{"compound": "NiAs-type PtBi", "measured": "volume = 22.13 Å³/atom (diffraction)", "method": "r²SCAN+rVV10", "volume per atom [A^3/atom]": 22.8}
{"compound": "LiMgTa2S4Cl", "space_group": "P-6c2", "system": "temperature: 300", "method": "r2SCAN", "relative weight of four-phonon processes in the scattering of heat-conducting phonons at 300 K (r2SCAN Boltzmann transport) [%]": 5.5, "phonon MFP at 50% of cumulative κ_L at 300 K from the Boltzmann transport equation with r2SCAN [nm]": 43.0}
{"compound": "Zn4SbTe2I", "space_group": "I-42m", "system": "temperature: 900, bands: hse06, carriers: electrons, doping: 19", "method": "AMSET without the carriers' screening of phonons (r²SCAN's bands fitted to HSE06's, with spin-orbit coupling)", "polar optical phonon (POP) fraction of intrinsic electron scattering at 900 K [%]": 92, "polar optical phonon scattering rate of electrons in the pure crystal at 900 K [per ps]": 111.6, "electrical conductivity σ calculated with AMSET for 10¹⁹ cm⁻³ electron doping at 900 K [S/cm]": 118, "Seebeck coefficient calculated with AMSET at 900 K and an electron concentration of 10¹⁹ cm⁻³ [μV/K]": -199}
{"compound": "InTi2O5", "space_group": "C2/m", "method": "r2SCAN", "net magnetization [μB/atom]": 0.00}
{"compound": "1T-IrTe2", "method": "G0W0 from r²SCAN", "inelastic lifetime τ of 2 eV electrons in the G0W0 approximation [fs]": 13.2, "inelastic mean free path (IMFP) of 2 eV electrons from G₀W₀ [nm]": 7.5, "inelastic mean free path (IMFP) of 5 eV electrons from G₀W₀ [nm]": 2.0, "τ_h at 2 eV (G₀W₀) [fs]": 3.5, "G0W0 hole inelastic mean free path at 2 eV [nm]": 1.0}
{"compound": "LiCuSb", "space_group": "P63mc", "system": "(11-23) slab", "method": "r2SCAN", "surface energy σ [J/m2]": 0.62}
{"compound": "AcMg2Ag4", "space_group": "I4/mmm", "method": "r2SCAN", "calculated VBM–CBM gap [eV]": 0.00}
{"compound": "YAlO", "space_group": "P4/nmm", "method": "r2SCAN", "volume per atom [A^3/atom]": 19.5}
{"compound": "Ti2Te", "space_group": "P4/nmm", "method": "r²SCAN+D4", "shear modulus μ [GPa]": 32, "elastic modulus [GPa]": 78}
{"compound": "AgGeSbSe3", "space_group": "Cc", "method": "HSEsol", "volume per atom [A^3/atom]": 24.1}
{"compound": "Li7Mg6Pd6AgSn7", "space_group": "R3", "method": "r²SCAN+rVV10", "formation enthalpy [eV per atom]": -0.56}
{"compound": "Li2Nb4O11", "space_group": "R3c", "system": "gap: HSE06, wavelength: 589, thickness: 500", "method": "r²SCAN with independent particles and HSE06's gap", "spread in the absorption edge across light polarizations [eV]": 0.01, "abs. coeff. (589 nm) [per μm]": 0.00, "maximum theoretical power conversion efficiency (PCE) of a solar absorber layer 500 nm thick [%]": 0.0, "independent-particle electronic dielectric constant": 4.83, "V-number": 22.1}
{"compound": "Y2ScS3", "space_group": "P63/mmc", "method": "r2SCAN", "volume per atom [A^3/atom]": 20.1}
{"compound": "K2NaTlZn6O8", "space_group": "P21", "method": "r2SCAN", "D_calc [g/cm³]": 5.21, "ΔE vs. competing phases [meV atom⁻¹]": 46}
{"compound": "PtSiS3", "space_group": "C2/m", "system": "(401) surface", "method": "r²SCAN+rVV10", "surface energy σ [J/m2]": 0.18}
{"compound": "Cd7In6Si4As16", "space_group": "I-43m", "method": "r²SCAN+rVV10", "net magnetization [μB/atom]": 0.00}
{"compound": "NbSiSb", "space_group": "P4/nmm", "method": "r2SCAN", "formation enthalpy [eV per atom]": -0.46}
{"compound": "NaW2N3", "space_group": "P63/mmc", "method": "HSE06", "remark": "without spin-orbit coupling", "calculated VBM–CBM gap [eV]": 0.00}
{"compound": "LaPaO4", "space_group": "R-3m", "method": "r2SCAN", "net magnetization [μB/atom]": 0.00}
{"compound": "SrCa3Al6O12", "space_group": "R3m", "method": "r2SCAN", "calculated VBM–CBM gap [eV]": 1.24}
{"compound": "Re2IrB6", "space_group": "P-62m", "method": "r2SCAN", "bulk modulus B_0 [GPa]": 340}
{"compound": "Ta4Be2C5", "space_group": "P-3m1", "method": "r2SCAN", "shear modulus μ [GPa]": 229, "elastic modulus [GPa]": 550}
{"compound": "TlBaLaSc2S6", "space_group": "Cc", "system": "temperature: 300", "method": "Boltzmann equation in PET-MAD, on a structure that the potential relaxed and DFT didn't", "average κ_L at 300 K (MLIP, BTE) [W/m·K]": 0.59, "MLIP-BTE lattice thermal conductivity κ_L in the best-conducting direction at 300 K [W/m·K]": 0.86, "MLIP-BTE phonon thermal conductivity at 300 K, minimised over all directions [W/m·K]": 0.40, "lattice thermal conductivity anisotropy ratio κ_max/κ_min at 300 K (BTE, machine-learned potential)": 2.16, "mean phonon thermal conductivity κ_ph at 300 K for isotopically pure material (Boltzmann transport, machine-learned force field) [W/m·K]": 0.59, "MLIP-BTE average phonon linewidth normalized by frequency at 300 K [%]": 5.99}
{"compound": "TmSiO", "space_group": "R-3m", "method": "Meep, on r²SCAN with the gap of HSE06", "wire grid polarizer contrast ratio at 365 nm [dB]": 19.7, "pass-axis transmittance of the wire grid at 365 nm [%]": 70}
{"compound": "CsCuWO4", "space_group": "F-43m", "method": "r²SCAN+U", "shear modulus μ [GPa]": 3, "elastic modulus [GPa]": 9}
{"compound": "Ca2TaNbN4", "space_group": "P2/m", "method": "r2SCAN", "D_calc [g/cm³]": 7.06, "ΔE vs. competing phases [meV atom⁻¹]": 36, "E_coh [eV per atom]": 6.12, "D(E_F) [per eV per atom]": 0.35}
{"compound": "Ag3NbSe4", "space_group": "P-43m", "method": "HSE06", "calculated VBM–CBM gap [eV]": 2.18}
{"compound": "ScHf3S6", "space_group": "C2/m", "system": "(10-1) surface", "method": "r²SCAN+rVV10", "workfunction [eV]": 3.99}
{"compound": "CoAl5(BO3)6", "space_group": "P321", "method": "r2SCAN", "shear modulus μ [GPa]": 154, "elastic modulus [GPa]": 377}
{"compound": "CuGe2O5", "space_group": "Pmma", "system": "temperature: 300", "method": "Boltzmann equation in r²SCAN+rVV10", "mean relative phonon linewidth at 300 K (r2SCAN) [%]": 1.4, "Wigner coherence term as a fraction of the total lattice thermal conductivity at 300 K (r2SCAN, Boltzmann transport) [%]": 1.98}
{"compound": "La8Mg2P3S6", "space_group": "P2/m", "method": "r²SCAN+rVV10", "volume per atom [A^3/atom]": 24.7}
{"compound": "CuCo3O4", "space_group": "I4/mcm", "method": "r²SCAN+U", "bulk modulus B_0 [GPa]": 186}